Computed values

Within GGA-PBEsol, GeSiO4 (P2) (on the lattice of SnSiO4) is found to have a mean NN distance of 1.666 Å and an average distance from the Ge site to the atoms in its nearest-neighbour shell of 1.921 Å.

Nb$_{2}$TaP$_{3}$ (Imm2) ([010]–[100] shear strain: +0.75%) was studied in GGA-PBEsol, where its mean NN distance equals 2.513 Å, its shortest bond length from P to its first coordination sphere equals 2.512 Å and its first-shell P bond distance (max.) equals 2.533 Å.

Within r2SCAN+rVV10, 2H-WSe2 (P63/mmc) is found to have a mean NN distance of 2.534 Å, an a-axis length of 3.305 Å, a unit cell dimension c of 13.17 Å and a mean Se-site bond distance (CN = 3) of 2.534 Å. As measured, WSe2 (P63/mmc) has a = 3.277, c = 12.947 Å (X-ray diffraction).

SrBaNCl (R3m) (constrained to the BaSrNBr lattice) was studied in GGA-PBEsol, where its mean NN distance equals 2.812 Å and its mean Cl-site bond distance (CN = 6) equals 3.304 Å.